Simulation summary

* FeO2 in P-1, no. 2: r²SCAN largest atom-resolved magnetic moment 3.84 μ_B, μ0M 0.00 T, spin polarization ratio at the Fermi energy (absolute value) 0.0 %, E(lowest non-FM order) − E(FM) -183 meV per magnetic atom
* Fe2NiF6 in C2/m, no. 12: r2SCAN+U largest atom-resolved magnetic moment 3.46 μ_B, μ0M 0.63 T, E(lowest non-FM order) − E(FM) -11 meV per magnetic atom
* CrPbCs2Cl6 in P4/mnc, no. 128: r2SCAN+U+rVV10 largest atom-resolved magnetic moment 3.45 μ_B, μ0M 0.00 T, E(lowest non-FM order) − E(FM) -2 meV per magnetic atom
* Co6Fe3Pr2Si9 in I4/mmm, no. 139: r²SCAN (remark: 4f moments left out; the magnetic order is undecided) largest atom-resolved magnetic moment 0.61 μ_B, μ0M 0.06 T, spin polarization ratio at the Fermi energy (absolute value) 16 %, E(lowest non-FM order) − E(FM) -2 meV per magnetic atom
* FeO2H in Imm2, no. 44: r²SCAN largest atom-resolved magnetic moment 3.53 μ_B, μ0M 0.00 T, E(lowest non-FM order) − E(FM) -373 meV per magnetic atom [experimental value: FeO2H (goethite, Pnma): ordered moment = 3.8 μB (for Fe), saturation magnetisation = 0.0025 T (weak moment from uncompensated spins at vacancies)]
* beta-MnO2 in P42/mnm, no. 136: PBE+U largest atom-resolved magnetic moment 2.62 μ_B, μ0M 0.00 T, E(lowest non-FM order) − E(FM) -11 meV per magnetic atom [experimental value: ordered moment = 2.34 μB (rutile, for Mn, neutron scattering)]
* Ti2CuRb2F12 in P-1, no. 2: r2SCAN+U largest atom-resolved magnetic moment 0.72 μ_B, μ0M 0.00 T, E(lowest non-FM order) − E(FM) -110 meV per magnetic atom
* EuB2O3F2 in P321, no. 150: r2SCAN+rVV10 largest atom-resolved magnetic moment 6.82 μ_B, μ0M 1.07 T, E(lowest non-FM order) − E(FM) 1 meV per magnetic atom
* Fe2Cs7F11 in Cmmm, no. 65: r2SCAN+U largest atom-resolved magnetic moment 3.48 μ_B, μ0M 0.00 T, E(lowest non-FM order) − E(FM) -59 meV per magnetic atom
* LiFe2F5 in Fddd: r2SCAN+U largest atom-resolved magnetic moment 3.43 μ_B, μ0M 0.00 T, E(lowest non-FM order) − E(FM) -4 meV per magnetic atom
* Eu2Lu4Zn3Al3 in I4/mmm: r²SCAN largest atom-resolved magnetic moment 6.87 μ_B, μ0M 0.00 T, spin polarization ratio at the Fermi energy (absolute value) 0.0 %, E(lowest non-FM order) − E(FM) -11 meV per magnetic atom
* MnNiTeO6 in P312, no. 149: r2SCAN+U largest atom-resolved magnetic moment 3.09 μ_B, μ0M 0.64 T, spin polarization ratio at the Fermi energy (absolute value) 100 %, E(lowest non-FM order) − E(FM) 48.5 meV per magnetic atom